Computed values

| Crystal | Symmetry | System | lab value | Theory | Remark | Result |
|---|---|---|---|---|---|---|
| C-substituted ZrO2 (monoclinic, P21/c) with a C cation fraction of 12.5% | - | zero stress, one Zr28C4O64 special quasirandom structure (SQS) | - | HSE06 | - | mean static permittivity (at fixed strain) 16.7; lowest principal static permittivity (at fixed strain) 15.6; middle principal static permittivity (at fixed strain) 16.5; highest principal static permittivity (at fixed strain) 18.0 |
| Rh(CH2CHCHCH)_ads on rhodium (111) | - | - | - | optB88-vdW//rev-vdW-DF2 | the same calculation in rev-vdW-DF2 missed its lab check | formation energy (against Rh(s), CH4(g) and H2(g)) 4.16 eV |
| process e⁻ + Nb(NH2)2 → Nb(NH2) + NH2⁻ (dissociative attachment, gas phase) | - | - | - | CCSD(T)//ωB97X-D3(BJ) | not checked against measurements | thermochemical threshold energy at 0 K 3.36 eV |
| H2/α-cristobalite SiO2(101) with 4.9 Si–CH3 nm⁻² | - | adsorbed without dissociation, 0.61/nm² | - | r2SCAN+rVV10 | - | shortest nonbonded distance from adsorbate H to surface O 2.66 Å; largest change in H-H bond length on adsorption 0.003 Å |
| 3C-SiC | F-43m | Te on C's site, charge +2, no free-carrier scattering, 1e20 defects/cm³ | - | PBEsol (partly with r2SCAN force constants) + T-matrix and Boltzmann transport | the same calculation in r2SCAN missed its lab check on dopants that give free carriers; may not be converged in the phonon mesh | lattice thermal conductivity at 300 K (with only the defect's mass change) 175 W/(m K) |
| gas-phase electron–TeHF collision process yielding the TeF⁺ fragment ion, a neutral H atom and 2 free electrons | - | - | - | B2GP-PLYP-D3(BJ)//ωB97X-D3(BJ) | not checked against measurements | thermochemical threshold energy at 0 K 11.63 eV |
| AlN(0001) with 3/4 ML NH2 and 1/4 ML NH3 on the top-layer Al atoms | - | reaction N-H* + MoCp2H2 → N-MoH2(C5H5)* + CpH (MoCp2H2 = bis(cyclopentadienyl)dihydridomolybdenum), 1.00 nm² supercell | - | optB88-vdW//r2SCAN+rVV10 | not checked against measurements; other bonds change too; the polar slab has an unscreened field | reaction energy (from the separated reactants to the separated products) 0.84 eV |
| clean Cu2O(111) surface | - | ordered monolayer of the thiol C6H5F9S (R-SH → RS* + H*, R = 1H,1H,2H,2H-perfluorohexyl, H* on a surface anion) | - | rev-vdW-DF2 | not checked against measurements; a non-stoichiometric surface may be more stable; a small difference, which magnifies errors; at one density or more, includes a rearrangement of the surface | reaction energy per added molecule (on going from 1.61 to 2.15 per nm², negative if favourable) -2.3 eV; reaction energy per added molecule (on going from 2.15 to 3.23 per nm², negative if favourable) -1.6 eV |
| stack of α-In2Se3-type Ga2Se3 (fourfold side up), α-In2Se3-type Ga2Se3 (fourfold side up) and α-In2Se3-type Ga2Se3 (fourfold side down) (bottom to top) in AcBbA BaCcB CaAbC stacking | - | site letters run upward through the stack, cations lowercase and anions uppercase | - | r2SCAN+rVV10 | not checked against measurements; rough, as the gap is nearly or fully closed | mean electrostatic potential at layer 2's atoms minus layer 1's (from the bottom) 1190.2 mV; electron transfer upward from layer 1 to layer 2 2.59 ×10¹² cm⁻²; mean electrostatic potential at layer 3's atoms minus layer 2's (from the bottom) -40.5 mV; electron transfer upward from layer 2 to layer 3 1.04 ×10¹² cm⁻² |
| gas-phase reaction BF2Cl → BFCl + F | - | - | - | a collision-limit estimate on r2SCAN-D4//PBE0-D3(BJ) | not checked against measurements | log10 of an upper bound on the high-pressure rate constant in s⁻¹ (200 °C) -57.8; log10 of an upper bound on the high-pressure rate constant in s⁻¹ (300 °C) -44.7; log10 of an upper bound on the high-pressure rate constant in s⁻¹ (400 °C) -35.4 |
| HfSiO4 | I41/amd | Sb on Hf's site, in the growth that favours it most, with chemical potentials relative to the elements of -2.29 eV for Sb and -9.45 eV for Hf | - | r2SCAN with HSE06 band edges | not checked against measurements | formation energy with Fermi level at valence band top (charge +1) -1.16 eV; formation energy with Fermi level at valence band top (charge -1) 5.24 eV; formation energy with Fermi level in mid gap 1.62 eV |
| gas-phase reaction SiMe(NMe2)3 + H2O → Si(NMe2)3(OH) + CH4 | - | - | - | ωB97M(2)//PBE0-D3(BJ) | not checked against measurements; the barrier from the reactants' complex may be much higher | activation enthalpy at 298 K (one step, from separated reactants) 201.3 kJ/mol |
| bixbyite diindium trioxide | Ia-3, no. 206 | point defect Cu_{In}, 1×10²⁰ uncharged defects per cm³ on S6 indium positions, spin state with 2S = 2 | - | r2SCAN + T-matrix and Boltzmann transport | this method missed its lab check; leaves out scattering by the defect's spin or reorientation | lattice thermal conductivity at 300 K (with only the defect's mass change) 13.1 W/(m K); lattice thermal conductivity at 300 K (with only the defect's force-constant change) 13.0 W/(m K) |
| Zn in place of one Si atom 4.6 Å below the Si-terminated NiSi2(111) surface | - | - | - | BEEF-vdW on rescaled rev-vdW-DF2 geometries | the same calculation in rev-vdW-DF2 missed its lab check on pure metals | substitution energy (Zn taken from solid Zn, Si returned to solid Si) -0.28 eV |
| reactant complex (RC) for CH3CH2OH + SiCl(OSiH3)3 → HCl + Si(OSiH3)3(OCH2CH3) in the gas phase | - | singlet; second reactant: a molecular model of a chloride; surface modeled: silica | - | PW6B95-D3(BJ)//ωB97X-D3(BJ) | not checked against measurements | enthalpy at 298 K relative to the separated reactants -30.3 kJ/mol |
| dangling bond on an N atom bonded to three Ga, near the Al2O3–GaN(0001) interface | - | 1.0 Å into the GaN from interface 2, the N face, (000-1), of GaN against Al2O3, total charge 0, reaction: N• + H2 → N-H + H | - | HSE06 | one path at one site in one model; not checked against measurements | reverse barrier 0.55 eV |
| the gas-phase dissociation MoH2Cl2⁺ (rearranged) → MoHCl2⁺ + H | - | - | - | ωB97M-V//ωB97X-D3(BJ) | not checked against measurements; a ground state's spin is unsure | dissociation energy at 0 K 2.59 eV |
| unsupported 8-cation-layer (111) slab cleaved from ferroelectric o-Hf0.5Zr0.5O2 (Pca21) | - | spontaneous polarization along c, Hf and Zr on alternating atomic planes, 1 F⁻ per 45 Å² added at the positive surface with an equal number of O exchanged for F at the negative one | - | r2SCAN+rVV10 | not checked against measurements | spacing between cation layers 1 and 2 (counted from the polarization's positive face) 2.954 Å; spacing between cation layers 2 and 3 (counted from the polarization's positive face) 2.943 Å; spacing between cation layers 3 and 4 (counted from the polarization's positive face) 2.946 Å; spacing between cation layers 4 and 5 (counted from the polarization's positive face) 2.947 Å; spacing between cation layers 5 and 6 (counted from the polarization's positive face) 2.947 Å; spacing between cation layers 6 and 7 (counted from the polarization's positive face) 2.952 Å |
| potarite (PdHg) | P4/mmm | - | a = 3.03, c = 3.692 Å (diffraction) | RPBE | - | lattice constant a 3.112 Å; lattice constant c 3.847 Å |
| beta-gallium sesquioxide | - | Hf_{Ga}–C_{O} center, charge -1, at a 6-fold site of Ga and a 4-fold site of O, C1 symmetry, local vibrational mode: the only one, mainly a stretch of Ga-C | - | RPBE at r2SCAN's lattice | its lab check passed, but had no case like this | harmonic wavenumber 935 cm-1 |
| HCl on Al/Ni-terminated NiAl(110) with 8.5 preadsorbed Cl atoms/nm² | - | surface cell area 0.94 nm² | - | rev-vdW-DF2 | - | Cl-H bond length within the adsorbate 1.30 Å |
| wurtzite Ga0.75Sc0.25N doped with 2.08% B on the cation sites | - | 0 GPa, one Ga35Sc12BN48 quasirandom supercell, spatially uniform +P to −P switching through P6_3/mmc | - | LDA | not checked against measurements | switching barrier 249.8 meV per formula unit; energy of the reversed state relative to the start, with the dopants left in place -0.6 meV per formula unit |
| am-InGaZnO4 | - | In atom (bonded to 5 O; 3.78 Å from the defect) at interstitial H (charge -1; as H on metal; nearest metals In at 1.9 Å, In at 2.0 Å, Zn at 3.3 Å, Zn at 3.3 Å and Ga at 3.3 Å) | - | r²SCAN | such values missed their lab check, which had only other elements; a learned potential made the glass; usually not the lowest form at this charge | quadrupole coupling C_Q of ¹¹⁵In -304 MHz; field-gradient asymmetry η 0.43 |
| non-crystalline In-Ga oxide of metal composition In:Ga = 1:1 | - | O atom (neighbours Ga at 1.89 Å (which has 5 O), In at 2.02 Å (6 O), In at 2.19 Å (5 O)), undefected host, quenched structure no. 1 | - | r2SCAN ΔSCF | not checked against measurements; a learned potential made the glass | core-level O 1s binding-energy shift (relative to its element's mean in the defect-free film) -0.58 eV |